According to SevenNet-l3i5 (machine-learned potential), BiFeO3 in R3c, rhombohedral (-1% (10-10) biaxial strain) has a V/N of 12.8 Å³ per atom. In experiments on unstrained BiFeO3 (R3c), the volume is 12.46 Å³/atom (298 K, diffraction). At the DFT (PBEsol) level, AuCu2Bi3 in P-3m1, trigonal shows a V/N of 22.2 Å³ per atom.